rhombohedral CrFeCo4Ge2 (R-3m), cell parameters taken from CrFeRh4Ge2; DFT-PBE; largest atomic spin magnetic moment 2.913 Bohr magnetons
orthorhombic Co2Cr3MnC4 (Cmcm); DFT-PBE; largest atomic spin magnetic moment 2.670 Bohr magnetons
rhombohedral manganese sulfide (MnS) (R-3m), -0.8% [0001] uniaxial strain; PBE+rVV10L+U; largest atomic spin magnetic moment 4.526 Bohr magnetons; energy difference ΔE with respect to the unstrained lattice 0.407 meV atom⁻¹; uniaxial stress (tension positive) -0.842 GPa [measured: unstrained MnS (Fm-3m): ordered moment 4.54 μB (powder, for Mn, 4.2 K, neutron diffraction)]
KFeSn3O8 (Cm); PBE+U; largest atomic spin magnetic moment 4.300 Bohr magnetons
monoclinic TlGeVO5 (C2/c); PBE+U; largest atomic spin magnetic moment 1.090 Bohr magnetons
TiMnO4 (Cmmm); DFT-r2SCAN; largest atomic spin magnetic moment 2.836 Bohr magnetons
CdMnTi2O6 (R3); PBE+rVV10L+U; largest atomic spin magnetic moment 4.587 Bohr magnetons
orthorhombic Gd2FeSbO7 (Imma); PBE+U; largest atomic spin magnetic moment 6.840 Bohr magnetons
cubic FeCoPt2 (Fm-3m); DFT-PBEsol (remark: not the ground state); largest atomic spin magnetic moment 2.991 Bohr magnetons
Bi2Co2Al2O9 (Pbam); PBE+U; largest atomic spin magnetic moment 0.000 Bohr magnetons
monoclinic CaMnSSe (Cm), -0.8% [100] uniaxial strain; DFT-PBEsol; largest atomic spin magnetic moment 4.141 Bohr magnetons; energy difference ΔE with respect to the unstrained lattice 0.382 meV atom⁻¹; uniaxial stress (tension positive) -0.657 GPa
GdFe4Ga8 (I4/mmm); PBE+U; largest atomic spin magnetic moment 6.960 Bohr magnetons
rhombohedral Li2MnNb3O8 (R3m); DFT-PBE; largest atomic spin magnetic moment 3.466 Bohr magnetons
monoclinic CuPVO4 (P2_1/c); DFT-r2SCAN; largest atomic spin magnetic moment 2.630 Bohr magnetons
hexagonal GdAgPb (P6_3/mmc); DFT-PBEsol; largest atomic spin magnetic moment 7.017 Bohr magnetons
tetragonal Hf4CrN5 (I4/m); DFT-HSE06; largest atomic spin magnetic moment 3.229 Bohr magnetons
YCr4Fe8 (I4/mmm); DFT-PBE; largest atomic spin magnetic moment 1.750 Bohr magnetons
cubic MnAl4 (Im-3m), cell parameters taken from MnGa4; DFT-PBE; largest atomic spin magnetic moment 0.984 Bohr magnetons
MgMnF4 (Cmmm), +3% uniaxial strain along [010], other dimensions held; BLYP+U; largest atomic spin magnetic moment 4.695 Bohr magnetons
orthorhombic Cd2CrPO6 (Cmcm); DFT-r2SCAN; largest atomic spin magnetic moment 2.920 Bohr magnetons
monoclinic K3Mn2O2F7 (C2/c); PBE+U; largest atomic spin magnetic moment 2.820 Bohr magnetons
tetragonal rubidium tetrafluoroferrate(III) (RbFeF4) (P4/mmm); WC; largest atomic spin magnetic moment 4.022 Bohr magnetons
tetragonal SrMnBi2 (I-4m2); DFT-r2SCAN; largest atomic spin magnetic moment 4.095 Bohr magnetons [measured: SrMnBi2 (I4/mmm): ordered moment 3.75 μB (single crystal, for Mn, 10 K, single-crystal neutron diffraction)]
cubic Gd3CSb (Pm-3m), +2.25% [110]/[001] shear strain; DFT-PBE; largest atomic spin magnetic moment 6.832 Bohr magnetons; energy difference ΔE with respect to the unstrained lattice 1.592 meV atom⁻¹; τ_shear 0.936 GPa